Computed values

formula	space group	case	theory	result	lab value
Cd2STe	P3m1	(11-20) surface, 6.5 Å film	HSE06 hybrid DFT	valence band maximum below the vacuum level 6.13 eV	-
Au	Fm-3m	-	EAM (force field)	volume per atom 16.9 Å^3/atom	volume = 16.88 Å³/atom (293 K, diffraction)
CdCl2 (cadmium(II) chloride)	R-3m, rhombohedral	atomically thin sheet, 5 layers	r2SCAN+D3(BJ)	valence band maximum below the vacuum level 8.32 eV	-
SnSi4C5	R3m, rhombohedral	nitrogen replacing carbon (site 3 of 5), 20% N	DFT (PBEsol)	calculated largest energy gap near the Fermi level 0.826 eV; calculated ε(lowest unoccupied) − ε(highest occupied) 0.000 eV	-
ScSn3	P63/mmc	Lu substituting for Sc, 25% Lu	DFT (PBEsol)	DOS within ~0.4 eV of E_F 0.544 states/eV per atom	-
CsRb3PbCl6	R-3c	-	DFT (PBE)	ρ_calc 3.335 g/cm3; average nearest-neighbor distance 3.105 Å; cell length a 12.98 Å; unit-cell parameter c 16.56 Å; average bond length from Cs to its 6 closest atoms 3.448 Å; average bond length from Rb to its 6 closest atoms 3.490 Å	-
In3AlGa2Zn3O12	Cm, monoclinic	-	DFT (PBEsol)	E_f -1.87 eV/atom	-
Mo2S2SeTe	-	iron replacing molybdenum (next to 3 S, 2 Se and 1 Te) in a sheet, 12.5% Fe	DFT (PBEsol)	z_max − z_min of the atomic positions 3.469 Å; average of the 6 shortest interatomic distances from the doping site 2.375 Å; relative change in area per atom -0.281 %	-
Ga2Al4As3Sb3	Pm	-	r2SCAN+D3(BJ)	G_Hill 38.42 GPa; Young's modulus (Voigt–Reuss–Hill average) 96.59 GPa; ν_H 0.257; Vickers hardness (empirical model) 5.801 GPa; v_L (polycrystal) 5.099 km/s; transverse acoustic velocity v_T in polycrystalline form 2.916 km/s	-
SnSO4 (stannous sulfate)	Pnma, orthorhombic	atomically thin sheet, 2 layers	r2SCAN+rVV10	valence band maximum below the vacuum level 8.39 eV	-
Si2N2O	Cmc21	neutral Cu interstitial, 30-atom cell	BLYP+D3(BJ)	cell spin magnetic moment 0.926 μB; maximum site-projected spin moment 0.448 μB	-
AlBN2	R3m, rhombohedral	-	PET-OMAD-S (machine-learned potential)	E_f -1.06 eV/atom	-
BaSr4	R-3m	-	rev-vdW-DF2	DOS within ~0.2 eV of E_F 1.214 states/eV per atom	-
FePd (iron palladium)	R-3m, rhombohedral	(11-20)-oriented surface, 8.0 Å film	DFT (PBEsol)	average nearest-neighbor distance 2.530 Å; film thickness measured between the outermost atomic centers 6.714 Å; minimum interatomic distance 2.414 Å	-
GeSb2SeTe3	R3m, rhombohedral	atomically thin sheet, 1 layer	rev-vdW-DF2	cleavage energy E_cl 0.39 J m-2	-
RuIr	P-3m1	-	DFT (PBEsol)	cell length a 2.710 Å; unit-cell parameter c 8.617 Å; ρ_calc 17.77 g/cm3; average nearest-neighbor distance 2.628 Å; minimum interatomic distance 2.598 Å	-